First-principles data

cubic Cl1 In1 (Fm-3m, cubic) by PET-OMat-S (machine-learned potential) → V/N 34 Å3/atom [experiment: Cl1 In1 (P213): volume 29.56 Å³/atom (diffraction)]